{"compound": "CaF2-type PtAl2", "system": "+2% biaxial strain in the (001) plane", "method": "PBE", "volume [Å³/atom]": 17.8, "measured": "unstrained PtAl2 (Fm-3m): volume = 17.20 Å³/atom (diffraction)"}
{"compound": "tetragonal Mo4CoPtNi2", "space_group": "P4/mmm", "method": "PBEsol", "volume [Å³/atom]": 13.3}
{"compound": "tetragonal ordered Hf0.75Zr0.25O2", "space_group": "P-42m", "system": "-1.2% biaxial strain in the (001) plane", "method": "PBEsol", "theoretical bandgap [eV]": 4.41}
{"compound": "tetragonal TiTaAl2", "space_group": "P4/mmm", "method": "PET-OMat-S (machine-learned potential)", "volume [Å³/atom]": 16.5}
{"compound": "tetragonal YAl2GaN4", "space_group": "I4/mmm", "method": "r2SCAN", "harmonic average of the effective mass of holes over crystal directions [m0]": 0.460}
{"compound": "monoclinic ordered Zr0.5Hf0.5O2", "space_group": "C2", "method": "PBEsol", "theoretical minimum direct energy gap [eV]": 4.748}
{"compound": "rhombohedral ordered CdS0.6Se0.4", "space_group": "R3m", "system": "+2% biaxial strain in the (0001) plane", "method": "PBEsol", "cell parameter a [Å]": 4.278, "length of lattice vector c [Å]": 50.54, "mass per unit volume [g/cm3]": 5.075, "average nearest-neighbor distance [Å]": 2.560, "d_min(Cd–first shell) [Å]": 2.531, "longest Cd bond length in the first coordination shell [Å]": 2.644}
{"compound": "trirutile ZnTa2O6", "method": "PET-OMat-S (machine-learned potential)", "Voigt–Reuss–Hill shear modulus [GPa]": 80.29, "VRH-averaged elastic modulus E [GPa]": 210.0, "c11 [GPa]": 240.3, "c12 [GPa]": 144.6, "c13 [GPa]": 135.9, "c33 [GPa]": 344.0}